Simulation summary

Calculations on Fe1 Pd1 Si2 Ti1 (space group I-4m2, #119) (at the lattice parameters of ZrFePdSi2) with DFT-PBE yield an average nearest-neighbor distance of 2.456 Å and an avg. NN distance at the Ti site (16 neighbors) of 3.058 Å.
With DFT-PBEsol, we obtain for C7Si5 (space group P3m1) a density of electronic states g(E) within roughly 0.4 eV on either side of the Fermi level of 0.182 states/eV per atom.
With PBE+D3(BJ), we obtain for Ga4 N3 P1 (space group P-6m2, #187) a ΔEf of 0.27 eV atom⁻¹.
Calculations on C7 Mo2 Si5 (space group R3m, #160) (at 2 GPa) with GFN1-xTB (tight binding) yield a density of electronic states g(E) within roughly 0.4 eV on either side of the Fermi level of 0.396 states/eV per atom.
Calculations on Hf1 Se1 Te1 (space group P-6m2, #187) with PBE+D3(BJ) yield a density of electronic states g(E) within roughly 0.2 eV on either side of the Fermi level of 0.351 states/eV per atom.
Calculations on As2 Hf2 S1 (space group P-3m1, #164) with DFT-PBE (remark: doubtful: the gap is so narrow that the bands may be inverted) yield an electron effective mass of 0.33 m0.
With DFT-PBEsol, we obtain for Co3 Ni1 Pb1 Si1 (space group P3m1, #156) (uniaxial strain ε = -1.5% along [0001]) (remark: doubtful) a net magnetization of 0.36 μB per atom.
With DFT (r2SCAN), we obtain for La1 Rb1 S2 (space group R-3m, #166) (under biaxial strain of +2.4% in the (10-10) plane) an average volume per atom of 31.9 Å^3/atom. When unstrained La1 Rb1 S2 (R-3m) is measured, the volume is 30.54 Å³/atom (293 K, diffraction).
With DFT (r2SCAN), we obtain for Cs2TaNbO6 (space group P4/mmm) (remark: doubtful) a hole effective mass (harmonic mean over directions) of 0.586 m0.
Calculations on Lu1 O8 Ta2 Y1 (space group P2, #3) with SevenNet-l3i5 (machine-learned potential) yield an average volume per atom of 12.6 Å^3/atom.
Calculations on Ga4InN5 (space group R-3m) with PBEsol0 yield a theoretical lowest direct band-gap energy E_dir of 2.837 eV. Measurements on Ga4InN5 (alloy, P63mc) find a band gap of 2.58 eV (film, 51 nm, band-edge photoluminescence peak).
Calculations on Hg1 Pb1 Se2 (space group P3m1, #156) with PET-OMAD-S (machine-learned potential) yield an average volume per atom of 33.3 Å^3/atom.
Calculations on Cd2 F6 Zn1 (space group Immm, #71) with HSE06@PBE yield a theoretical bandgap energy of 5.06 eV.
Calculations on Te-I (under biaxial strain of +2% in the (0001) plane) with DFT (r2SCAN) yield a lowest q = 0 optical phonon frequency ν_opt (minus sign if imaginary) of 78.82 cm-1.
Calculations on Hg1 Te2 Zn1 (space group R3m, #160) (at the lattice parameters of CdZnTe2) with DFT (LDA) (remark: doubtful) yield a stiffness matrix element C44 of 16.59 GPa, a Poisson's ratio from the Hill-averaged bulk and shear moduli of 0.342, an isotropic aggregate VP of 3.230 km s⁻¹, a polycrystalline transverse sound velocity of 1.583 km s⁻¹ and an elastic Debye temperature θD of 170.2 K.
With DFT-PBEsol, we obtain for Cl12 Cs4 Li1 Na1 Sb2 (space group I4/mmm, #139) (uniaxial strain ε = -3% along [001]) an average volume per atom of 29.4 Å^3/atom.